hybrid DFT (HSE06) gives LuScN2 (space group R-3m) a calculated least direct gap of 1.75 eV and a calculated band gap with spin-orbit coupling of 0.81 eV.
DFT (r2SCAN) predicts that Al8LaBa3 (space group Pmma) (remark: the magnetic order is undecided) has a largest atomic moment of 0.23 μB, a magnetisation of 0.03 T and a size of the spin polarisation at Fermi level of 37 %.
DFT (r2SCAN) gives Zr2NiTe4 (space group C2/m) (spin-paired calculation) a density of 6.74 g/cm³, a cohesive energy of 4.47 eV/atom and a states at Fermi level of 0.093 per eV per atom.
DFT (r2SCAN) gives Al3Na3K6H4F14 (space group Immm) a density of 2.75 g/cm³ and a cohesive energy of 4.13 eV/atom.
r2SCAN+rVV10 predicts that Hf12HgTl2Pb4B6Bi3 (space group P-6m2) has a volume of 20.8 Å³ per atom.
DFT (r2SCAN) gives AuPt3S4 (space group Cmmm) a shear modulus of 26 GPa and a Young's modulus of 74 GPa.
DFT (r2SCAN) predicts that rhenium diboride (space group R-3m) has a shear modulus of 291 GPa and a Young's modulus of 681 GPa. In the lab, ReB2 (hexagonal ReB2 type, P63/mmc) shows a shear modulus of 273 GPa (295 K, resonant ultrasound spectroscopy) and a Young's modulus of 661 GPa (295 K, resonant ultrasound spectroscopy).
hybrid DFT (HSE06) gives IrGa5Si3O15 (space group P-1) a least vertical distance from the electrons' band to the next, near its edge, in HSE06, up to 5 eV of 0.97 eV.
the study of a defect in DD-RSH-CAM (with r2SCAN's lattice and size correction) gives H in an interstitial position in Zn7MgGe4O16 (space group P2) an interstitial hydrogen's donor level below the conduction-band bottom, by DD-RSH-CAM of 0.38 eV, a defect's acceptor level by DD-RSH-CAM, above the valence-band top of 5.15 eV, a defect's deepest level by DD-RSH-CAM, from the nearer band edge of 0.38 eV and a formation energy of interstitial H⁺ at the valence-band top, from H2 gas, by DD-RSH-CAM of -2.64 eV.
r2SCAN+rVV10 predicts that Rb2Cs4C32Te9 (space group Pmm2) has a mean surface energy of the equilibrium shape of 0.34 J/m², a share of the equilibrium shape on its main form of face of 84 %, a flatness of the equilibrium shape of 10.23, an elongation of the equilibrium shape of 1.02 and a sphericity of the equilibrium shape of 0.44.
band alignment in G0W0 (on r2SCAN's bands) predicts that the (001) surface plane of MoSnO4F2 (space group P-1) has an ionisation energy by G0W0 of 10.27 eV and an electron affinity by G0W0 at the most stable face of 6.55 eV.
DFT (r2SCAN) predicts that the (10-11) surface plane of CeInB2O6 (space group R-3) has a surface energy of 1.19 J/m².
DFT (r2SCAN) gives Os3B4 (space group P63/mmc) a shear modulus of 221 GPa and a Young's modulus of 551 GPa.
DFT (r2SCAN) predicts that ZnSF2 (space group R3) has a formation energy of -1.79 eV per atom.
DFT (r2SCAN) predicts that the (131) surface plane of Al3LiNa6Ge2O12 (space group P2/m) has an ionization energy of 5.16 eV.
r2SCAN+rVV10 gives ZrCuSiAs-type ZnLaAsO (space group P4/nmm) a magnetic moment of 0.00 μB per atom.
DFT (r2SCAN) gives Nb3ReAu2 (space group P2/m) a formation energy of -0.18 eV per atom.
hybrid DFT (HSE06) predicts that Ta2Al2KRbO6F6 (space group Imm2) has a calculated band gap of 5.92 eV.
a learned potential, on slabs that it relaxed and DFT didn't gives ZnNa2Si2P4 (space group P-4m2) a mean surface energy of the equilibrium shape, from slabs that a learned potential relaxed and DFT didn't of 0.52 J/m², a share of the equilibrium shape on its main form of face, from slabs that a learned potential relaxed and DFT didn't of 42 %, a flatness of the equilibrium shape, from slabs that a learned potential relaxed and DFT didn't of 1.96, an elongation of the equilibrium shape, from slabs that a learned potential relaxed and DFT didn't of 1 and a sphericity of the equilibrium shape, from slabs that a learned potential relaxed and DFT didn't of 0.86.
DFT (r2SCAN) predicts that Zr2HfPS4 (space group R-3m) has a magnetic moment of 0.00 μB per atom.
hybrid DFT (HSE06) gives TaKN2 (space group R-3m) a calculated band gap of 2.07 eV. In the lab, TaKN2 (Pbca) shows a band gap of 2.5 eV (powder, diffuse reflectance).
DFT (r2SCAN) gives RbHf2Zr3N6 (space group P-3m1) a formation energy of -1.73 eV per atom.
DFT (r2SCAN) gives CsK3 (space group P63/mmc) a volume of 88.1 Å³ per atom.
r2SCAN+rVV10 gives AcO (space group P-3m1) (remark: the magnetic order is undecided) a magnetic moment of 0.06 μB per atom.